formula & space group & functional & atomic volume [Å³ per atom] & lab value \\
\hline
Ti5Ge3 & P63/mcm & B3LYP & 16 & volume 16.06 Å³/atom (diffraction) \\